First-principles data

Formula  Symmetry  Case  Functional  Remark  Result  observed
rhombohedral Zn3Cd5Se4Te4  R3m  -  BLYP  doubtful: the gap is so narrow that the bands may be crossed or inverted  theoretical smallest valence-to-conduction band gap at the same k-point 0.082 eV  -
orthorhombic SnSi3O8  Cmmm  -  r²SCAN  -  lowest zone-center optical phonon frequency (negative if imaginary) 190.9 cm^-1; orientation-averaged phonon thermal conductivity at 300 K 23.70 W/mK; average κL at 300 K (isotopically pure) 24.35 W/mK  -
monoclinic CuRhTi  C2/c  under biaxial strain of +4.5% in the (010) plane  HSE  -  theoretical energy gap 0.00 eV  -
tetragonal In2Nb  P4/mmm  -  r²SCAN  -  basal-plane ρλ 13.81 10⁻¹⁶ Ω m²; ρ × λ parallel to the c axis 96.21 10⁻¹⁶ Ω m²  -
cubic Zr3HfC4  Pm-3m  -  HSE  -  theoretical energy gap 0.00 eV  -
monoclinic Sc2Te2Se  Cc  +3% [010]/[001] shear strain  HSE  -  lowest zone-center optical phonon frequency (negative if imaginary) 59.75 cm^-1  -
trigonal antimony selenide  P-3m1  -  optB88-vdW  doubtful: the gap is so narrow that the bands may be crossed or inverted  theoretical smallest valence-to-conduction band gap at the same k-point 0.105 eV  Sb2Se3 (phase not stated): smallest direct gap = 1.17 eV (polycrystal, stoichiometric)
triclinic Ga4Ca2Se5S3  P1  -  r²SCAN  -  me* 0.41 mₑ  -
monoclinic LaAcK2Se4  P2/m  -  r²SCAN  -  theoretical energy gap 2.75 eV  -
MgSnTe2  R-3m  at 0.5 GPa  PET-OMAD-S (machine-learned potential)  -  lowest zone-center optical phonon frequency (negative if imaginary) 48.72 cm^-1  -
tetragonal B2PAs  P-4m2  at 4 gigapascals  LDA  doubtful  ε(0) 9.7  -
rhombohedral SnPbSSe  R3m  -  HSE  -  theoretical smallest valence-to-conduction band gap at the same k-point 0.267 eV  -
tetragonal YOF  P4/nmm  +3% shear strain between [110] and [001]  r²SCAN  -  theoretical energy gap 5.59 eV  unstrained YOF (R-3m): band gap = 7.2 eV (powder)
BeCu2SnS4  I-42m  -  HSE  -  theoretical smallest valence-to-conduction band gap at the same k-point 1.342 eV  -
tetragonal Cu2HfLa  P4/mmm  -  r²SCAN  -  volume 20.0 Å³ per atom  -
tetragonal Mg2SeTe  P4/mmm  -  HSE  -  theoretical smallest valence-to-conduction band gap at the same k-point 1.668 eV  -
tetragonal HgMg2O3  I4/mmm  -  PET-OMAD-S (machine-learned potential)  -  Hill-averaged shear modulus GH 48.74 GPa; aggregate Young's modulus Y (VRH) 131.0 GPa; second-order elastic constant C11 251.2 GPa; second-order elastic constant C12 77.41 GPa; second-order elastic constant C13 109.0 GPa; second-order elastic constant C33 172.6 GPa  -
trigonal PtZr3Se8  P-3m1  at 1.5 gigapascals  HSE06+D3(BJ)  -  density of states N(E) averaged over approximately EF ± 0.4 eV 0.106 states/eV per atom  -
InAlAsBi  P2221  -  PET-MAD-S 1.6 (machine-learned potential)  -  Hill-averaged shear modulus GH 24.67 GPa; aggregate Young's modulus Y (VRH) 63.57 GPa; VRH Poisson's ratio 0.288; speed of sound (longitudinal, polycrystalline) 3.755 km s⁻¹; polycrystalline transverse sound velocity 2.047 km s⁻¹; Debye temperature from elastic constants 218.7 K  -
tetragonal Pd2YGe2  I4/mmm  uniaxial [100] strain of +0.5%  vdW-DF3-opt1  -  density of states N(E) averaged over approximately EF ± 0.2 eV 0.514 states/eV per atom  -
orthorhombic Ga3Ti2N5  Imm2  -  rev-vdW-DF2  -  density of states N(E) averaged over approximately EF ± 0.2 eV 0.354 states/eV per atom  -
Ca6AlGa3As8  P1  -  r²SCAN  -  me* 0.40 mₑ  -
Zn2SiS4  Fd-3m  -  r²SCAN  doubtful  ε(0) 18.2  -
monoclinic Ga2AlP2Sb  Cm  under biaxial strain of +1% in the (100) plane  PET-OMAD-S (machine-learned potential)  -  volume 23.0 Å³ per atom  -